[GGA-PBE] Na2PtH4 [I4/mmm]: V/N = 13.4 A^3/atom [experiment: volume 13.49 Å³/atom (diffraction)]
[r2SCAN meta-GGA] FeOs3 [P63/mmc]: largest local moment = 2.16 μ_B, saturation magnetic polarisation J_s = 0.00 T, abs(P(E_F)) = 0.0 %, energy advantage of parallel spin alignment over the best alternative arrangement = -10.8 meV per magnetic atom
[r²SCAN+rVV10] Ag3VO4 (silver orthovanadate) [I-42m]: calculated band gap = 0.77 eV
[r2SCAN meta-GGA] Be2(BO3)F [R32]: ρ = 2.24 g cm⁻³, E_hull (compound itself excluded from the hull) = -61 meV per atom, cohesive energy (E_coh) = 6.32 eV per atom
[r²SCAN+U] Li4CoFe3O8 [C2/m]: ΔE_f = -1.82 eV per atom
[r2SCAN meta-GGA] MgNi2H3 [I4/mmm]: ΔE_f = -0.19 eV per atom
[DD-r²SCANH with spin-orbit coupling] BaAuSeF [Cmme]: calculated band gap = 2.76 eV
[r²SCAN+rVV10] NaMnCd3P3 [R3m]: ΔE_f = -0.31 eV per atom
[r2SCAN meta-GGA] EuPt2H6 [P4/mmm]: V/N = 10.6 A^3/atom
[HSE06 hybrid DFT] ordered Mg0.5Zn0.5O [Cm]: net spin moment = 0.00 Bohr magnetons per atom
[r2SCAN meta-GGA] LiCoRhSb [P4/nmm]: net spin moment = 0.16 Bohr magnetons per atom
[r2SCAN meta-GGA] Na2Ba2(O2)3 [I213]: ρ = 4.55 g cm⁻³, cohesive energy (E_coh) = 3.95 eV per atom
[r²SCAN+U] CsCrZrF7 [Amm2]: ΔE_f = -3.46 eV per atom
[r²SCAN linear response] KMnCl3 (potassium manganese chloride) [P4/mbm]: spin-wave bandwidth (linear response) = 19 meV, θ_CW (linear response) = -194 K, spin-wave velocity (linear response) = 8.6 km s⁻¹ [experiment: KMnCl3 (tetragonal): Curie-Weiss temperature -122 K]
[r2SCAN meta-GGA] arsenopyrite-type FeSbS: modulus of rigidity = 105 GPa, Young's modulus E = 247 GPa
[r²SCAN+rVV10] RbK3Pt2Te4 [Cm]: calculated band gap = 1.29 eV
[r2SCAN meta-GGA] Ba2FeTiO6 [R-3m], element: Fe: maximum isomer shift difference Δδ between ⁵⁷Fe sites = 0.82 mm/s, ⁵⁷Fe Mössbauer quadrupole splitting ΔE_Q = 0.14 mm/s
[r²SCAN+U] MnMo2O4 [I41/amd]: ΔE_f = -1.98 eV per atom
[r²SCAN+U+rVV10] MnScO3 [Cc]: calculated minimum direct energy gap = 0.49 eV
[r²SCAN+rVV10] AgAuBr4 [Ibam], without spin polarization: ΔE_f = -0.24 eV per atom
[r2SCAN meta-GGA] CrTiO4 [Pmn21]: V/N = 9.9 A^3/atom
[r2SCAN meta-GGA] BiCrS3 [Pnma] (remark: the magnetic order is undecided): net spin moment = 0.60 Bohr magnetons per atom
[r²SCAN+U] NiFe2Cl8 [C2/m]: calculated band gap = 1.86 eV
[r²SCAN+rVV10] IrSbTe [P213], element: Sb: V_zz(Sb) = 31.00 10²¹ V/m², EFG asymmetry parameter η at Sb = 0.00, ¹²¹Sb quadrupole coupling constant = 407.1 MHz, highest zero-field quadrupole resonance frequency of antimony-121 = 122.1 MHz